With r2SCAN+rVV10, we obtain for CdCl2-type CoCl2 (space group R-3m) a computed band gap of 1.51 eV. In experiments on it, the optical gap is 3.35 eV (single crystal, charge-transfer absorption edge).
Calculations on beta-Ge3N4 (space group No. 176) (-0.5% biaxial strain in the (0001) plane) with HSE06 yield a computed band gap of 3.35 eV.
Calculations on Al2AsSb (space group P3m1) with PBE (remark: doubtful: the gap is so narrow that the bands may be inverted) yield a mean electron mass of 0.09 electron masses.
Calculations on Au3Ni (space group Pm-3m) (on the lattice of Pt3Ni) with SevenNet-0 (machine-learned potential) yield a shear modulus (Hill average) of 41.94 GPa, a Young's modulus (Hill average) of 119.5 GPa, an elastic constant C11 of 298.9 GPa, an elastic constant C12 of 248.8 GPa, an elastic constant C44 of 59.19 GPa and a Poisson's ratio (Hill average) of 0.425.
Calculations on In2TaVO8 (space group Amm2) (+2.4% uniaxial strain along [010]) with PBEsol yield a lattice constant a of 6.607 Å, a lattice constant b of 6.043 Å, a lattice constant c of 8.531 Å, a density of 5.747 g/cm³, a mean distance to the nearest neighbour of 1.834 Å and a shortest distance from Ta to its first shell of neighbours of 1.808 Å.
With PBE, we obtain for CsPt2Se3 (space group R-3m) a computed band gap of 1.03 eV.
Calculations on W2GeSiO8 (space group No. 12) with LAK yield a density of states within about 0.4 eV of the Fermi level of 0.266 states/eV per atom.
Calculations on ZnPdMg2 (space group No. 123) with PBE yield a volume of 16.9 Å³ per atom.
With PET-MAD-S 1.6 (machine-learned potential), we obtain for Ga3Sb2As (space group No. 44) an elastic Debye temperature of 273.4 K.
Calculations on MnP-type FeP (space group No. 62) (-1.5% biaxial strain in the (001) plane, other dimensions held) with PET-OMat-S (machine-learned potential) yield an energy relative to the unstrained cell of 7.776 meV/atom and a mean in-plane stress, positive in tension of -7.645 GPa.
Calculations on K3Sb2Cl9 (space group P321) (+3% biaxial strain in the (0001) plane) with MACE-MPA-0 (machine-learned potential) yield a volume of 35.6 Å³ per atom.
With r2SCAN, we obtain for wurtzite GaAs (space group No. 186) (-1.2% biaxial strain in the (0001) plane) a lowest optical phonon at the zone centre (negative if imaginary) of 60.54 cm⁻¹.